When ErPO4 [I41/amd] is calculated with revPBE+D3, the volume is 12 Å3/atom. Measurements on ErPO4 (I41/amd) find a volume of 11.73 Å³/atom (diffraction).

When orthorhombic Ag2WO4 (silver tungsten oxide) [Pnn2] is calculated with r²SCAN, the volume is 14 Å3/atom.

When hafnium tin carbide MAX phase [P63/mmc] is calculated with HSE, the volume is 17 Å3/atom.

When calomel (dimercury dichloride) is calculated with AM05, the volume is 30 Å3/atom. Experiment gives it a volume of 27.35 Å³/atom (diffraction).

When monoclinic Rb2CO3 (rubidium carbonate) [P21/c] is calculated with optB86b-vdW, the volume is 18 Å3/atom. As measured, Rb2CO3 (P21/c) has a volume of 17.98 Å³/atom (diffraction).

We ran rev-vdW-DF2 on FeB-type thorium monosilicide and found that its volume is 24 Å3/atom. When ThSi (Pnma) is measured, the volume is 24.08 Å³/atom (diffraction).

We ran GGA-PBEsol on orthorhombic Rh2Si [Pnma] and found that its volume is 13 Å3/atom.

When cubic MnPd [Pm-3m] is calculated with RPBE, the volume is 15 Å3/atom. In the lab, it shows a volume of 15.63 Å³/atom (diffraction).